* CuFeO3 (space group C2/m): r²SCAN+U density 5.38 g/cm³, energy above competing phases 141 meV/atom
* Mn$_3$Os$_{13}$ (space group Amm2), double counting: fixed, bands: pbesol, kelvin: 600: PBEsol+DMFT at 600 K with a fixed double counting resistivity's change with a tenth of the assumed scattering rate 42 %, paramagnet's power factor at 600 K by DMFT 1.8 μW/(cm K²), paramagnet's electronic thermal conductivity at 600 K by DMFT 66.6 W/(m K)
* Cr$_2$TiTe$_4$ (space group C2/m): r²SCAN+rVV10 largest atomic moment 3.38 μB, magnetisation 0.53 T, size of the spin polarisation at Fermi level 100 %, lead of parallel spins over the best other order 31 meV per magnetic atom
* Ba3Si2B6O16 (space group P-1): HSE06 calculated least direct gap 7.54 eV
* Cu$_2$CdSiSe$_4$ (space group I$\bar{4}$2m): r²SCAN+rVV10 density 5.49 g/cm³, energy above competing phases -1 meV/atom, cohesive energy 3.61 eV/atom
* Ag3AuTe2 (space group I4132): r²SCAN0 calculated band gap 1.47 eV; vs lab value: band gap = 0.58 eV (cubic petzite, powder, 300 K, UV-Vis-NIR diffuse reflectance)
* rock-salt indium monotelluride: Eliashberg theory (on r²SCAN's linear response, with PBEsol's spin-orbit correction) Sommerfeld coefficient γ in r2SCAN, with any correction for spin-orbit coupling 3.77 mJ/(mol K²), superconducting temperature by anisotropic Eliashberg theory in r2SCAN, with any correction for spin-orbit coupling 3.6 K, electron-phonon coupling λ 0.81, superconducting temperature by isotropic Eliashberg theory in r2SCAN, with any correction for spin-orbit coupling 3.5 K, spread of the superconducting gap over the Fermi surface in r2SCAN, with any correction for spin-orbit coupling 26 %, London penetration depth without defects in r2SCAN, with any correction for spin-orbit coupling 40 nm; vs lab value: electron–phonon coupling constant = 0.63 (cubic rocksalt, by McMillan's formula, specific heat with McMillan formula)
* Ga$_3$SiCN$_3$ (space group P3m1): BSE on r²SCAN linear dichroism of the C K edge 1.50 Mb, depth of the C K edge's first peak under the conduction band by the Bethe-Salpeter equation -2.2 eV